Relaxed structures from a DFT study of interstitial Li in CdTe (F-43m)

They can include metastable forms and reference structures, such as a clean host or a free molecule. Learned potentials proposed many of the starting structures, and made any amorphous part.

A periodic cell (Cd27LiTe27, charge +1), relaxed in r2SCAN+rVV10:
55
Lattice="9.7754 0 -9.7754 0 9.7754 -9.7754 9.7754 9.7754 0" pbc="T T T"
Te 11.407 11.385 -17.932
Te 14.668 14.633 -17.944
Te 17.905 17.88 -17.928
Te 11.402 8.127 -14.67
Te 14.667 11.378 -14.686
Te 11.394 14.632 -14.685
Te 17.921 14.64 -14.678
Te 14.656 17.903 -14.678
Te 8.141 11.386 -14.644
Cd 6.578 6.514 -13.038
Cd 9.787 9.754 -13.04
Cd 13.031 12.959 -13.048
Li 13.014 16.323 -13.042
Te 11.401 4.87 -11.418
Te 8.146 8.142 -11.402
Te 14.652 8.126 -11.415
Te 4.876 11.381 -11.405
Te 11.394 11.381 -11.407
Te 17.898 11.389 -11.439
Te 8.133 14.628 -11.411
Te 14.651 14.641 -11.416
Te 11.371 17.903 -11.415
Cd 9.786 6.509 -9.802
Cd 6.514 9.777 -9.776
Cd 13.028 9.757 -9.794
Cd 9.768 13.021 -9.782
Cd 9.696 0.046 -9.732
Cd 6.549 3.219 -9.739
Cd 3.233 6.505 -9.727
Te 8.136 4.901 -8.158
Te 4.876 8.139 -8.161
Te 11.39 8.136 -8.164
Te 8.135 11.395 -8.156
Te 14.635 11.388 -8.157
Te 11.382 14.634 -8.147
Cd 6.56 0.048 -6.569
Cd 9.716 3.21 -6.572
Cd 13.033 6.506 -6.597
Cd 3.26 3.271 -6.511
Cd 0.005 6.513 -6.512
Cd 6.489 6.526 -6.521
Cd 3.25 9.76 -6.517
Cd 9.763 9.775 -6.539
Cd 6.516 13.029 -6.525
Te 4.883 4.878 -4.892
Te 8.134 8.138 -4.913
Te 11.38 11.4 -4.916
Cd 3.233 0.054 -3.277
Cd 0.002 3.261 -3.264
Cd 6.485 3.252 -3.257
Cd 3.253 6.511 -3.265
Cd 9.703 6.497 -3.278
Cd 6.497 9.747 -3.272
Cd 3.25 3.259 -0.016
Cd 6.503 6.505 -0.031

A periodic cell (Cd27LiTe27, charge +1), relaxed in r2SCAN+rVV10 with forces of up to 0.21 eV/Å left:
55
Lattice="9.7754 0 -9.7754 0 9.7754 -9.7754 9.7754 9.7754 0" pbc="T T T"
Te 11.407 11.453 -17.893
Te 14.67 14.702 -17.897
Te 17.901 17.953 -17.894
Cd 9.754 6.556 -16.272
Cd 16.284 13.077 -16.265
Cd 13.039 9.806 -16.198
Te 8.107 11.388 -14.652
Te 11.385 14.675 -14.651
Te 14.634 17.918 -14.657
Te 11.375 8.168 -14.645
Te 14.664 11.44 -14.629
Te 17.902 14.695 -14.646
Cd 9.753 3.307 -13.025
Cd 6.49 6.54 -13.02
Cd 13.013 6.564 -13.014
Cd 9.75 9.797 -13.005
Cd 16.266 9.807 -12.991
Cd 12.993 13.043 -13.011
Te 11.379 4.918 -11.402
Te 8.122 8.144 -11.395
Te 14.634 8.168 -11.387
Te 4.842 11.378 -11.401
Te 11.368 11.413 -11.388
Te 17.893 11.451 -11.4
Te 8.084 14.653 -11.379
Te 14.63 14.67 -11.41
Te 11.326 17.919 -11.394
Cd 13.055 3.379 -9.784
Cd 9.758 6.547 -9.757
Cd 16.277 6.578 -9.76
Cd 6.542 9.781 -9.752
Cd 12.994 9.795 -9.761
Cd 9.733 13.036 -9.766
Cd 16.234 13.049 -9.765
Cd 12.97 16.233 -9.777
Cd 9.69 0.08 -9.732
Li 3.088 9.776 -9.729
Te 8.107 4.894 -8.159
Te 4.837 8.131 -8.143
Te 11.37 8.159 -8.131
Te 8.107 11.417 -8.12
Te 14.616 11.415 -8.139
Te 11.34 14.656 -8.125
Cd 9.681 3.327 -6.451
Cd 6.507 6.481 -6.466
Cd 13.002 6.546 -6.518
Cd 9.742 9.791 -6.512
Cd 16.235 9.801 -6.515
Cd 12.981 13.036 -6.517
Te 4.817 4.883 -4.877
Te 8.089 8.17 -4.882
Te 11.346 11.419 -4.88
Cd 6.496 3.294 -3.29
Cd 9.665 6.477 -3.295
Cd 12.973 9.769 -3.316

A periodic cell (Cd64LiTe64, charge +1), relaxed in r2SCAN+rVV10:
129
Lattice="-13.0339 0 13.0339 0 13.0339 13.0339 -13.0339 13.0339 0" pbc="T T T"
Cd -0.045 0.046 0.042
Cd -3.261 3.26 0.002
Cd -6.481 6.482 0.037
Cd -9.783 9.776 0.081
Cd -3.259 0.003 3.258
Cd -6.512 3.259 3.257
Cd -0.007 3.259 3.259
Cd -9.771 6.516 3.272
Cd -3.261 6.512 3.257
Cd -13.036 9.78 3.274
Cd -6.522 9.775 3.267
Cd -9.781 13.035 3.272
Te -4.89 4.887 4.89
Te -8.147 8.147 4.892
Te -11.404 11.403 4.892
Te -14.662 14.66 4.889
Cd -6.476 0.043 6.476
Cd -9.771 3.276 6.513
Cd -3.259 3.257 6.513
Cd -13.03 6.521 6.518
Cd -6.519 6.518 6.517
Cd -0.041 6.478 6.476
Cd -16.277 9.78 6.517
Cd -9.777 9.774 6.521
Cd -3.275 9.773 6.512
Cd -13.032 13.034 6.518
Cd -6.521 13.03 6.518
Cd -9.778 16.277 6.513
Te -8.147 4.893 8.146
Te -11.403 8.143 8.146
Te -4.893 8.145 8.145
Te -14.658 11.404 8.148
Te -8.146 11.4 8.145
Te -11.402 14.659 8.146
Te -17.92 14.665 8.157
Te -14.663 17.918 8.154
Cd -9.783 0.086 9.77
Cd -13.038 3.275 9.776
Cd -6.521 3.27 9.773
Cd -16.278 6.518 9.779
Cd -9.776 6.521 9.774
Cd -3.274 6.513 9.77
Cd -19.466 9.779 9.778
Cd -13.027 9.774 9.774
Cd -6.522 9.774 9.774
Cd -0.085 9.77 9.768
Cd -16.276 13.036 9.773
Cd -9.774 13.027 9.774
Cd -3.272 13.033 9.774
Cd -13.032 16.28 9.772
Cd -6.514 16.277 9.778
Cd -9.771 19.466 9.771
Te -11.405 4.891 11.4
Te -14.657 8.147 11.404
Te -8.146 8.143 11.401
Te -17.907 11.418 11.418
Te -11.403 11.4 11.403
Te -4.89 11.401 11.402
Te -21.174 14.673 11.416
Te -14.661 14.664 11.407
Te -8.146 14.657 11.403
Te -17.924 17.917 11.406
Te -11.414 17.909 11.416
Te -14.674 21.165 11.412
Cd -9.781 3.273 13.033
Cd -13.032 6.517 13.032
Cd -6.52 6.518 13.029
Cd -16.276 9.773 13.036
Cd -9.774 9.773 13.027
Cd -3.27 9.776 13.032
Cd -19.546 13.043 13.041
Cd -13.029 13.03 13.028
Cd -6.516 13.031 13.031
Cd -16.292 16.291 13.031
Cd -9.771 16.278 13.034
Cd -13.039 19.544 13.04
Te -14.663 4.888 14.659
Te -11.403 8.145 14.657
Te -17.921 8.157 14.664
Te -21.174 11.418 14.672
Te -14.659 11.408 14.662
Te -8.146 11.403 14.657
Te -24.429 14.666 14.664
Te -17.919 14.666 14.665
Te -11.408 14.661 14.66
Te -4.888 14.66 14.661
Te -21.176 17.918 14.66
Te -14.665 17.917 14.663
Te -8.155 17.921 14.663
Te -17.921 21.175 14.66
Te -11.418 21.169 14.677
Te -14.665 24.428 14.664
Cd -9.778 6.513 16.276
Cd -13.033 9.771 16.278
Cd -6.513 9.779 16.275
Cd -16.292 13.031 16.29
Cd -9.771 13.035 16.276
Cd -19.552 16.293 16.292
Cd -13.033 16.291 16.29
Cd -16.291 19.551 16.29
Te -14.666 8.155 17.918
Te -17.926 11.407 17.917
Te -11.414 11.415 17.907
Te -21.177 14.661 17.919
Te -14.667 14.665 17.916
Te -8.156 14.665 17.919
Te -24.43 17.92 17.919
Te -17.918 17.92 17.916
Te -11.409 17.922 17.919
Te -21.165 21.165 17.903
Te -14.664 21.177 17.921
Te -17.92 24.429 17.92
Cd -9.771 9.773 19.462
Cd -13.041 13.042 19.539
Cd -16.293 16.293 19.549
Cd -19.541 19.546 19.544
Te -14.675 11.415 21.163
Te -17.922 14.661 21.173
Te -11.419 14.68 21.162
Te -21.165 17.905 21.164
Te -14.665 17.924 21.174
Te -24.433 21.179 21.177
Te -17.908 21.17 21.17
Te -21.182 24.436 21.18
Li -22.816 22.842 22.81
Te -14.666 14.665 24.426
Te -17.923 17.924 24.428
Te -21.186 21.184 24.435
Te -24.445 24.438 24.435

A periodic cell (Cd64LiTe64, charge +1), relaxed in r2SCAN+rVV10:
129
Lattice="-13.0339 0 13.0339 0 13.0339 13.0339 -13.0339 13.0339 0" pbc="T T T"
Cd -3.256 0.011 3.257
Cd -6.513 3.264 3.257
Te -4.881 4.889 4.885
Te -8.134 8.132 4.879
Te -11.406 11.405 4.889
Te -14.664 14.672 4.882
Cd -3.248 3.275 6.515
Cd -6.501 6.519 6.517
Li -13.072 9.782 6.526
Cd -9.708 9.774 6.515
Cd -13.028 13.11 6.527
Te -8.147 4.889 8.133
Te -4.881 8.143 8.148
Te -17.923 14.67 8.132
Te -14.656 17.926 8.148
Te -11.408 8.149 8.151
Te -14.667 11.414 8.156
Te -8.14 11.41 8.155
Te -11.382 14.678 8.158
Cd -6.523 3.26 9.773
Cd -16.289 6.522 9.777
Cd -9.731 6.473 9.825
Cd -6.507 9.775 9.769
Cd -0.001 9.772 9.77
Cd -9.762 13.045 9.78
Cd -3.261 13.03 9.773
Cd -16.353 13.101 9.84
Cd -13.026 16.306 9.772
Cd -16.294 19.546 9.778
Cd -13.027 9.791 9.851
Te -11.42 4.886 11.405
Te -14.666 8.144 11.409
Te -8.145 8.161 11.407
Te -17.921 11.392 11.414
Te -11.384 11.422 11.417
Te -4.893 11.405 11.405
Te -21.181 14.659 11.406
Te -14.644 14.669 11.41
Te -8.137 14.671 11.407
Te -17.924 17.914 11.407
Te -11.398 17.922 11.408
Te -14.665 21.178 11.4
Cd -16.291 3.264 13.033
Cd -9.78 3.258 13.031
Cd -19.544 6.52 13.037
Cd -13.031 6.53 13.043
Cd -6.52 6.518 13.03
Cd -16.28 9.779 13.047
Cd -9.772 9.785 13.049
Cd -3.258 9.778 13.018
Cd -19.552 13.035 13.039
Cd -13.027 13.035 13.047
Cd -6.512 13.043 13.036
Cd -0.007 13.031 13.023
Cd -16.29 16.294 13.037
Cd -9.769 16.296 13.036
Cd -13.038 19.553 13.021
Cd -9.781 22.808 13.026
Te -14.661 4.893 14.66
Te -17.914 8.147 14.665
Te -11.399 8.15 14.668
Te -21.181 11.393 14.665
Te -14.655 11.407 14.669
Te -8.138 11.412 14.665
Te -24.456 14.666 14.661
Te -17.918 14.661 14.666
Te -11.397 14.666 14.665
Te -4.882 14.668 14.665
Te -21.182 17.919 14.661
Te -14.65 17.921 14.667
Te -8.142 17.925 14.665
Te -17.924 21.192 14.659
Te -11.401 21.169 14.656
Te -14.678 24.445 14.656
Cd -22.767 13.086 16.242
Cd -16.354 19.498 16.24
Cd -13.038 22.812 16.221
Cd -13.036 3.278 16.295
Cd -16.285 6.524 16.295
Cd -9.77 6.522 16.294
Cd -19.539 9.775 16.294
Cd -13.026 9.782 16.298
Cd -6.519 9.784 16.297
Cd -16.292 13.032 16.294
Cd -9.771 13.039 16.292
Cd -19.554 16.291 16.291
Cd -13.036 16.279 16.295
Cd -9.778 19.548 16.29
Te -14.654 8.148 17.922
Te -17.916 11.4 17.924
Te -11.397 11.411 17.923
Te -21.178 14.662 17.935
Te -14.663 14.656 17.924
Te -8.147 14.673 17.921
Te -24.434 17.927 17.922
Te -17.925 17.918 17.938
Te -11.402 17.913 17.914
Te -21.176 21.186 17.923
Te -14.668 21.181 17.922
Te -17.924 24.457 17.915
Cd -16.288 9.772 19.549
Cd -6.53 13.041 19.546
Cd -13.027 6.525 19.553
Cd -9.775 9.781 19.553
Cd -19.542 13.028 19.55
Cd -13.038 13.027 19.552
Cd -22.802 16.314 19.552
Cd -16.29 16.28 19.553
Cd -9.786 16.287 19.553
Cd -13.038 19.485 19.55
Cd -19.554 19.565 19.553
Cd -16.362 22.821 19.553
Te -14.664 11.399 21.182
Te -17.923 14.659 21.182
Te -11.41 14.658 21.181
Te -21.17 17.927 21.184
Te -14.673 17.917 21.187
Te -24.43 21.179 21.183
Te -17.921 21.177 21.191
Te -21.178 24.444 21.182
Cd -9.782 13.035 22.811
Cd -19.542 16.299 22.81
Cd -13.041 16.284 22.806
Cd -22.804 19.554 22.814
Cd -19.56 22.815 22.807
Te -14.67 14.661 24.438
Te -17.914 17.927 24.439
Te -21.174 21.181 24.444
Te -24.443 24.434 24.437

A periodic cell (Cd27LiTe27, charge +1), relaxed in r2SCAN+rVV10:
55
Lattice="9.7754 0 -9.7754 0 9.7754 -9.7754 9.7754 9.7754 0" pbc="T T T"
Cd 13.032 13.031 -19.546
Cd 16.302 16.302 -19.546
Te 11.406 11.395 -17.926
Te 14.663 14.653 -17.883
Te 17.924 17.914 -17.925
Cd 9.771 6.526 -16.297
Cd 13.03 9.784 -16.296
Cd 9.785 13.03 -16.299
Cd 16.298 19.544 -16.301
Te 11.409 8.133 -14.67
Te 8.137 11.403 -14.673
Te 14.661 11.437 -14.661
Te 11.448 14.652 -14.665
Te 17.876 14.657 -14.663
Te 14.66 17.867 -14.667
Li 14.648 14.674 -14.648
Cd 9.778 9.782 -13.087
Cd 16.301 9.787 -13.027
Cd 19.544 13.034 -13.03
Cd 9.785 16.303 -13.03
Cd 13.029 19.545 -13.03
Cd 6.611 6.619 -12.941
Cd 12.942 12.945 -12.937
Te 11.41 4.874 -11.412
Te 14.669 8.133 -11.412
Te 8.2 8.192 -11.351
Te 11.358 11.348 -11.358
Te 4.882 11.401 -11.416
Te 17.924 11.397 -11.404
Te 8.14 14.662 -11.415
Te 14.663 14.657 -11.45
Te 11.404 17.915 -11.405
Cd 6.524 3.258 -9.784
Cd 3.254 6.528 -9.78
Cd 9.777 6.465 -9.775
Cd 6.467 9.783 -9.772
Cd 13.088 9.779 -9.775
Cd 9.776 13.088 -9.774
Te 11.352 8.188 -8.2
Te 8.189 11.354 -8.19
Te 8.14 4.874 -8.141
Te 4.882 8.133 -8.141
Te 14.671 11.405 -8.14
Te 11.411 14.663 -8.14
Cd 12.943 6.608 -6.614
Cd 6.606 12.948 -6.602
Cd 3.262 3.265 -6.514
Cd 6.515 6.518 -6.514
Cd 9.775 9.78 -6.466
Te 4.887 4.882 -4.89
Te 8.141 8.132 -4.883
Te 11.412 11.404 -4.882
Cd 6.515 3.265 -3.262
Cd 3.262 6.519 -3.261
Cd 0.003 0.003 0

A periodic cell (Cd27LiTe27, charge +1), relaxed in r2SCAN+rVV10:
55
Lattice="9.7754 0 -9.7754 0 9.7754 -9.7754 9.7754 9.7754 0" pbc="T T T"
Te 11.406 11.351 -17.876
Te 14.656 14.62 -17.943
Te 17.886 17.891 -17.936
Cd 13.045 16.247 -16.312
Te 11.365 8.19 -14.687
Li 11.529 11.343 -14.705
Te 8.129 11.397 -14.687
Te 14.632 11.371 -14.676
Te 11.417 14.582 -14.661
Te 17.92 14.634 -14.692
Te 14.63 17.897 -14.675
Cd 12.989 6.532 -13.055
Cd 16.292 16.286 -13.101
Cd 9.618 9.725 -12.962
Cd 9.759 16.245 -13.033
Cd 13.152 13.114 -12.94
Te 11.404 11.377 -11.477
Te 11.39 4.849 -11.431
Te 8.096 8.075 -11.372
Te 14.648 8.103 -11.424
Te 4.856 11.38 -11.416
Te 17.925 11.356 -11.412
Te 8.127 14.617 -11.421
Te 14.736 14.688 -11.351
Te 11.385 17.887 -11.421
Cd 13.007 3.244 -9.778
Cd 9.831 6.511 -9.789
Cd 13.028 9.748 -9.815
Cd 6.515 9.812 -9.792
Cd 9.77 13.012 -9.805
Cd 16.303 12.955 -9.766
Cd 12.987 16.276 -9.788
Cd 9.766 19.506 -9.766
Te 8.121 4.896 -8.202
Te 4.954 8.052 -8.21
Te 8.16 11.374 -8.153
Te 14.629 11.372 -8.162
Te 11.383 14.63 -8.166
Te 11.423 8.119 -8.149
Cd 9.702 3.315 -6.592
Cd 3.383 9.646 -6.631
Cd 9.761 16.287 -6.555
Cd 6.538 6.48 -6.475
Cd 9.788 9.749 -6.527
Cd 16.258 9.752 -6.534
Cd 6.52 13.02 -6.547
Cd 13.006 13.012 -6.529
Te 4.842 4.875 -4.907
Te 8.16 8.118 -4.889
Te 11.387 11.379 -4.896
Cd 6.463 3.266 -3.271
Cd 6.51 9.737 -3.254
Cd 13.008 9.762 -3.265
Cd 9.749 13.01 -3.274
Cd 6.507 6.486 -0.022

A periodic cell (Cd27LiTe27, charge +1), relaxed in HSE06:
55
Lattice="9.7754 0 -9.7754 0 9.7754 -9.7754 9.7754 9.7754 0" pbc="T T T"
Te 11.403 11.386 -17.931
Te 14.666 14.63 -17.944
Te 17.907 17.885 -17.929
Te 11.401 8.125 -14.67
Te 8.138 11.387 -14.653
Te 14.665 11.376 -14.688
Te 11.405 14.644 -14.675
Te 17.921 14.639 -14.679
Te 14.646 17.897 -14.669
Cd 6.585 6.515 -13.04
Cd 9.783 9.756 -13.043
Cd 13.03 12.951 -13.047
Li 13.016 16.322 -13.042
Te 11.4 4.868 -11.419
Te 8.148 8.143 -11.4
Te 14.653 8.123 -11.418
Te 4.88 11.388 -11.406
Te 11.39 11.378 -11.404
Te 17.902 11.391 -11.433
Te 8.128 14.628 -11.409
Te 14.643 14.652 -11.424
Te 11.385 17.896 -11.424
Cd 9.783 6.507 -9.799
Cd 6.512 9.776 -9.778
Cd 13.032 9.758 -9.793
Cd 9.766 13.021 -9.781
Cd 9.709 0.041 -9.739
Cd 6.542 3.223 -9.746
Cd 3.238 6.509 -9.716
Te 8.134 4.892 -8.158
Te 4.881 8.139 -8.155
Te 11.386 8.139 -8.166
Te 8.135 11.389 -8.159
Te 14.639 11.391 -8.155
Te 11.384 14.635 -8.146
Cd 6.553 0.041 -6.566
Cd 9.723 3.218 -6.564
Cd 13.032 6.508 -6.605
Cd 3.257 3.268 -6.512
Cd 0.004 6.514 -6.513
Cd 6.492 6.517 -6.52
Cd 3.246 9.759 -6.518
Cd 9.763 9.775 -6.537
Cd 6.517 13.026 -6.527
Te 4.881 4.874 -4.894
Te 8.129 8.138 -4.915
Te 11.383 11.399 -4.914
Cd 3.238 0.066 -3.273
Cd 6.49 3.255 -3.264
Cd 3.252 6.507 -3.267
Cd 9.691 6.499 -3.277
Cd 6.498 9.752 -3.27
Cd 9.777 13.036 -3.265
Cd 3.247 3.258 -0.017
Cd 6.502 6.507 -0.025

A periodic cell (Cd27LiTe27, net moment 1 μB), relaxed in HSE06:
55
Lattice="9.7754 0 -9.7754 0 9.7754 -9.7754 9.7754 9.7754 0" pbc="T T T"
Te 11.401 11.388 -17.933
Te 14.667 14.631 -17.945
Te 17.907 17.888 -17.928
Te 11.4 8.126 -14.671
Te 8.137 11.389 -14.655
Te 14.667 11.375 -14.689
Te 11.407 14.646 -14.673
Te 17.922 14.64 -14.679
Te 14.648 17.897 -14.67
Cd 6.579 6.514 -13.042
Cd 9.78 9.759 -13.045
Cd 13.03 12.953 -13.046
Li 13.016 16.323 -13.042
Te 11.4 4.868 -11.419
Te 8.147 8.143 -11.401
Te 14.654 8.124 -11.417
Te 4.877 11.387 -11.408
Te 11.389 11.377 -11.403
Te 17.904 11.393 -11.431
Te 8.127 14.629 -11.409
Te 14.642 14.655 -11.426
Te 11.383 17.897 -11.422
Cd 6.537 3.225 -9.752
Cd 9.781 6.507 -9.797
Cd 6.51 9.775 -9.78
Cd 13.034 9.761 -9.789
Cd 9.767 13.023 -9.781
Cd 9.712 0.033 -9.744
Cd 3.235 6.509 -9.722
Te 8.134 4.891 -8.158
Te 4.88 8.139 -8.156
Te 11.387 8.139 -8.166
Te 8.135 11.389 -8.159
Te 14.641 11.394 -8.153
Te 11.385 14.635 -8.144
Cd 6.548 0.034 -6.562
Cd 9.728 3.22 -6.559
Cd 13.035 6.508 -6.6
Cd 3.256 3.265 -6.515
Cd 6.493 6.517 -6.522
Cd 3.245 9.762 -6.522
Cd 9.765 9.775 -6.534
Cd 6.517 13.028 -6.526
Cd 9.775 16.289 -6.517
Te 4.881 4.874 -4.894
Te 8.13 8.139 -4.914
Te 11.385 11.4 -4.911
Cd 3.237 0.054 -3.273
Cd 6.492 3.251 -3.263
Cd 3.252 6.508 -3.267
Cd 9.697 6.5 -3.275
Cd 6.502 9.755 -3.268
Cd 9.774 13.032 -3.266
Cd 3.247 3.255 -0.015
Cd 6.506 6.507 -0.021

A periodic cell (Cd27LiTe27, charge +1), relaxed in DD-RSH-CAM:
55
Lattice="9.7754 0 -9.7754 0 9.7754 -9.7754 9.7754 9.7754 0" pbc="T T T"
Te 11.402 11.387 -17.931
Te 14.668 14.63 -17.945
Te 17.907 17.887 -17.929
Te 11.402 8.126 -14.67
Te 8.138 11.388 -14.653
Te 14.667 11.376 -14.69
Te 11.408 14.648 -14.672
Te 17.922 14.638 -14.68
Te 14.643 17.894 -14.665
Cd 6.588 6.514 -13.039
Cd 9.783 9.756 -13.044
Cd 13.03 12.947 -13.047
Li 13.016 16.322 -13.042
Te 11.4 4.869 -11.419
Te 8.149 8.145 -11.399
Te 14.653 8.124 -11.418
Te 4.881 11.389 -11.404
Te 11.389 11.378 -11.403
Te 17.902 11.391 -11.433
Te 8.128 14.627 -11.408
Te 14.64 14.656 -11.427
Te 11.388 17.893 -11.427
Cd 9.783 6.506 -9.799
Cd 6.513 9.776 -9.778
Cd 13.032 9.758 -9.793
Cd 9.765 13.02 -9.78
Cd 9.713 0.036 -9.743
Cd 6.539 3.227 -9.75
Cd 3.238 6.509 -9.713
Te 8.134 4.892 -8.157
Te 4.882 8.14 -8.155
Te 11.385 8.14 -8.167
Te 8.135 11.39 -8.159
Te 14.64 11.392 -8.155
Te 11.383 14.634 -8.145
Cd 6.549 0.037 -6.561
Cd 9.726 3.221 -6.56
Cd 13.032 6.507 -6.609
Cd 3.258 3.268 -6.512
Cd 0.004 6.514 -6.513
Cd 6.492 6.516 -6.52
Cd 3.246 9.759 -6.519
Cd 9.762 9.776 -6.537
Cd 6.517 13.026 -6.528
Te 4.882 4.875 -4.894
Te 8.129 8.14 -4.916
Te 11.381 11.401 -4.915
Cd 3.238 0.069 -3.273
Cd 6.49 3.254 -3.264
Cd 3.252 6.507 -3.267
Cd 9.688 6.498 -3.278
Cd 6.498 9.752 -3.27
Cd 9.777 13.035 -3.264
Cd 3.246 3.257 -0.017
Cd 6.502 6.506 -0.025

A periodic cell (Cd27LiTe27, net moment 1 μB), relaxed in DD-RSH-CAM:
55
Lattice="9.7754 0 -9.7754 0 9.7754 -9.7754 9.7754 9.7754 0" pbc="T T T"
Te 11.4 11.389 -17.933
Te 14.668 14.63 -17.946
Te 17.907 17.889 -17.928
Te 11.401 8.126 -14.672
Te 8.137 11.39 -14.655
Te 14.669 11.374 -14.691
Te 11.411 14.65 -14.67
Te 17.924 14.64 -14.68
Te 14.646 17.895 -14.667
Cd 6.581 6.514 -13.042
Cd 9.779 9.759 -13.046
Cd 13.03 12.949 -13.046
Li 13.016 16.322 -13.042
Te 11.4 4.868 -11.419
Te 8.148 8.144 -11.4
Te 14.654 8.125 -11.417
Te 4.878 11.388 -11.407
Te 11.388 11.376 -11.402
Te 17.904 11.394 -11.43
Te 8.127 14.628 -11.408
Te 14.639 14.659 -11.428
Te 11.386 17.895 -11.424
Cd 6.533 3.229 -9.756
Cd 9.781 6.506 -9.797
Cd 6.51 9.775 -9.78
Cd 13.034 9.761 -9.788
Cd 9.766 13.022 -9.78
Cd 3.234 6.509 -9.719
Cd 19.491 9.803 -9.748
Te 8.134 4.891 -8.157
Te 4.881 8.14 -8.155
Te 11.386 8.14 -8.167
Te 8.135 11.389 -8.159
Te 14.643 11.394 -8.153
Te 11.384 14.635 -8.143
Cd 6.544 0.029 -6.558
Cd 9.731 3.223 -6.555
Cd 13.035 6.508 -6.603
Cd 3.257 3.264 -6.515
Cd 6.493 6.516 -6.522
Cd 3.244 9.762 -6.522
Cd 9.765 9.775 -6.535
Cd 6.518 13.028 -6.527
Cd 9.774 16.289 -6.518
Te 4.882 4.875 -4.894
Te 8.129 8.14 -4.915
Te 11.384 11.401 -4.913
Cd 3.237 0.056 -3.274
Cd 6.492 3.25 -3.263
Cd 3.252 6.508 -3.267
Cd 9.693 6.499 -3.275
Cd 6.502 9.755 -3.268
Cd 9.774 13.031 -3.265
Cd 3.247 3.254 -0.014
Cd 6.507 6.508 -0.021
